Simulation summary

When La3GdO4Cl4 in Pmm2 is calculated with PBE+U, the magnetization M is 0.6 μB/atom.

When Zr4GeSb7 in Pm (+1.6% biaxial strain in (001), no Poisson relaxation) is calculated with PET-MAD-S 1.6 (machine-learned potential), the strain energy per atom is 7.289 meV atom⁻¹ and the average in-plane stress (σ_xx + σ_yy)/2 (tensile > 0) is 2.986 GPa.

When GeSiO3 in Amm2 is calculated with GGA-PBE, the V/N is 12 Å3/atom.

We ran PBE+U on Ba2CaMn3O9 in Cmm2 and found that its V/N is 13 Å3/atom.

When Ag3LiO2 in Ibam (biaxial ε_∥ = -1%, (001) plane) is calculated with GGA-PBE, the lattice parameter along the a axis is 6.004 Å, the b lattice parameter is 9.905 Å, the lattice constant c is 5.774 Å, the density is 7.013 g/cm³, the mean NN distance is 2.091 Å and the min. O–1NN distance is 2.041 Å. In experiments on Ag3LiO2 (Ibam), a = 5.974, b = 9.945, c = 5.694 Å (diffraction, on the paper's own axes). In experiments on unstrained Ag3LiO2 (Ibam), the density is 7.04 g/cm³.

When ZrGeO4 in Cmmm is calculated with GGA-PBE, the v_t (polycrystal) is 4.314 km s⁻¹ and the Debye characteristic temperature from elastic data is 634.4 K.

When Ti3TaC4 in P-43m is calculated with GFN1-xTB (tight binding), the polycrystalline shear modulus in the Voigt-Reuss-Hill approximation is 31.02 GPa, the E_Hill is 88.18 GPa, the elastic stiffness c11 is 234.0 GPa, the elastic stiffness c12 is 162.7 GPa and the elastic stiffness c44 is 28.27 GPa.

When AlBe in P-6m2 (under 8 GPa pressure) is calculated with r²SCAN+D3(BJ), the calculated energy gap is 0.0 eV.

When FeRuBa3O6 in R-3c is calculated with PBE+U, the enthalpy of formation is -2.4 eV per atom.

We ran SCAN on B2 MgAg in Pm-3m (at 12 GPa) and found that its V/N is 16 Å3/atom. Experiment gives MgAg (Pm-3m) at ambient pressure a volume of 16.85 Å³/atom (diffraction).

When Hg2Pb2SeTe3 in Pm (using the Cd2Hg2SeTe3 cell parameters) is calculated with GGA-PBEsol, the mean NN distance is 2.850 Å and the mean distance d_avg of the 4 nearest atoms from the Pb site is 3.063 Å.

We ran HSE06@PBE on a 2D form of SnGeSeTe (uniaxially strained by +1% along a shortest lattice vector) and found that its calculated smallest valence-to-conduction band gap at the same k-point is 1.151 eV.

When C11b CuHf2 is calculated with LDA+SOC, the DOS near E_F (about ±0.2 eV) is 0.527 states/eV per atom and the avg. Fermi velocity v_F is 3.830 10⁵ m/s.

When TaGaC2 in P6_3mc is calculated with GGA-PBE, the calculated smallest valence-to-conduction band gap at the same k-point is 1.267 eV.

When Ti2ZrHfO8 in I-4 is calculated with GW (G₀W₀@PBEsol), the calculated energy gap is 5.0 eV.

When PtPdNi2Si4 in Pm (-3.6% biaxial strain in the (010) plane) is calculated with GGA-PBE, the V/N is 13 Å3/atom.